Calculated properties

Crystal; Symmetry; Case; Functional; Result; experiment
CaPtAs; I41md; -; DFT (r2SCAN); net moment 0.00 μB/atom; -
NaAuTe; Pnma; -; HSE06 with spin-orbit coupling; theoretical band gap 1.90 eV; -
LiCdInSe3; Cm; -; r2SCAN+rVV10; energy of formation -0.92 eV/atom; -
ordered W0.5Mo0.5Te2; P-6m2; start: r²SCAN; G0W0 from r2SCAN; "least direct gap by G0W0 from r2SCAN 1.30 eV; excess of the least direct gap over the band gap by G0W0 from r2SCAN 0.18 eV"; -
CsRbPdP2; Cmcm; -; hybrid DFT (HSE06); theoretical least direct gap 1.85 eV; -
YbCu2Si2; I4/mmm; -; DFT-PBEsol; resistivity at 300 K of a square wire 8 nm wide 16.0 μΩ cm; -
Ca4SbBr5; Immm; -; r2SCAN+rVV10; volume 31.1 Å³/atom; -
TiOF2; Cc; -; r2SCAN+rVV10; "lowest optical vibration 98 cm⁻¹; highest vibration at Γ, with the longitudinal shift 1019 cm⁻¹; total width of the hyperbolic ranges 686 cm⁻¹"; -
Cd2SiO4; I-4; -; a calculation of effective masses (r2SCAN on HSE06's structure, without spin-orbit coupling); "mean hole mass 3.20 mₑ; density-of-states mass of the electrons 0.39 mₑ; electron mass in the lightest direction 0.38 mₑ; electron mass in the heaviest direction 0.41 mₑ; electrons' distance to the next band at their edge 4.44 eV; density-of-states mass of the holes 6.72 mₑ"; -
BeCO3·H2O; P1; -; DFT (r2SCAN); electronic permittivity by r2SCAN 2.42; -
Li2Al5H; R-3m; -; DFT (r2SCAN); "density 2.20 g/cm³; energy above competing phases 59 meV/atom; cohesive energy 3.04 eV/atom; states at Fermi level 0.22 per eV per atom"; -
CdIn2; I4/mmm; -; DFT (r2SCAN); volume 24.8 Å³/atom; -
LuNiCu4; F-43m; -; DFT (r2SCAN); "density 10.06 g/cm³; energy above competing phases 63 meV/atom; cohesive energy 4.25 eV/atom; states at Fermi level 0.70 per eV per atom"; -
CsAu3Cd4; P4/mmm; -; r2SCAN+rVV10; net moment 0.00 μB/atom; -
Hf4H3; R-3m; -; DFT (r2SCAN); "root-mean-square Fermi velocity 4.19 10⁵ m/s; ratio of the middle to the lowest plasma frequency 5.9"; -
Cs2Hg3Se4; Ibam; -; r2SCAN+rVV10; "density 6.81 g/cm³; energy above competing phases -36 meV/atom; cohesive energy 2.38 eV/atom"; density = 6.83 g/cm³ (orthorhombic, X-ray density)
ScMnNi2; Fm-3m; -; DFT (r2SCAN); net moment 1.26 μB/atom; -
rhombohedral Bi2Se3; R-3m; -; DFT (r2SCAN); electronic permittivity 15.80; electronic permittivity = 29 (single crystal, in the basal plane, infrared optics)
KCu2S2; I4/mmm; -; PBEsol with the coupling to phonons; Sommerfeld coefficient γ 8.53 mJ/(mol K²); -
Cs2RbBiCl6; R-3; -; hybrid DFT (HSE06); theoretical least direct gap 5.02 eV; -
Ir2Be2B; P4/nmm; -; DFT (r2SCAN); net moment 0.00 μB/atom; -
Ag2MgSe2; P-3m1; -; DD-r2SCANH with spin-orbit coupling; theoretical band gap 1.03 eV; -
PdSnS; P213; -; DFT-PBEsol; volume 19.0 Å³/atom; -
Li3Mo2Al5; P4/mmm; -; DFT-PBE; theoretical band gap 0.00 eV; -